First-principles data

We ran HSE06 hybrid DFT on CdSbO2Cl (No. 12) (remark: doubtful: the cell is unstable against strain in DFT) and found that its bulk modulus B_0 is 21 GPa.

We ran DFT-LDA on Zn8Sn (No. 139) and found that its density of states within about 0.2 eV of the Fermi energy is 0.287 states/eV per atom.

We ran evGW0@r2SCAN on LaMoN3 (No. 40) (in the YMoN3 lattice) and found that its theoretical energy gap is 2.12 eV.

We ran GGA-PBEsol on Cs2MoBr5I (I4mm) (-0.75% biaxial strain in the (001) plane) and found that its magnetic moment is 0.22 μ_B/atom.

When FeCo4Zn2Sn (No. 123) is calculated with HSE06 hybrid DFT, the density of states within about 0.2 eV of the Fermi energy is 0.384 states/eV per atom, the spin polarization near the Fermi level is -41.31 % and the largest local magnetic moment (spin contribution) is 3.220 Bohr magnetons.

When BaAg2 (No. 65) is calculated with GGA-PBEsol, the mean atomic volume is 28.2 A^3/atom. Measurements on BaAg2 (Imma) find a volume of 28.16 Å³/atom (diffraction).

We ran EAM (force field) on Ti4WCu3 (No. 123) and found that its bulk modulus B_0 is 134 GPa.

When scheelite-type zirconium(IV) silicate (at 16 GPa) is calculated with DD-r2SCANH, the E_onset (α = 10 μm⁻¹) is 7.330 eV, the optical reflectance for 589 nm light is 9.779 %, the n(589 nm) is 1.910, the absorption index k at 589 nm is 0.000, the n(193 nm) is 2.166 and the absorption index k at 193 nm is 0.000. In experiments on ZrSiO4 (zircon, I41/amd) at ambient pressure, the refractive index is 1.923 (at 589.3 nm, 293 K).

We ran r2SCAN meta-GGA on LuScMn4C4 (No. 22) ((001) in-plane biaxial strain of +2.4%) and found that its density of states within about 0.2 eV of the Fermi energy is 0.740 states/eV per atom, its E_strained − E_unstrained is 15.14 meV atom⁻¹ and its direction-averaged in-plane stress σ_ip (positive for tension) is 9.161 GPa.

When Sc5HfAu4 (No. 123) is calculated with r2SCAN+rVV10, the mean atomic volume is 19.9 A^3/atom.

We ran r2SCAN+rVV10 on Ag6Si (No. 166) and found that its E_form is 0.14 eV per atom.

We ran rVV10 on Ga2Te2ClBr (Cm) (on the lattice of Al2Te2ClBr) and found that its theoretical energy gap is 0.82 eV.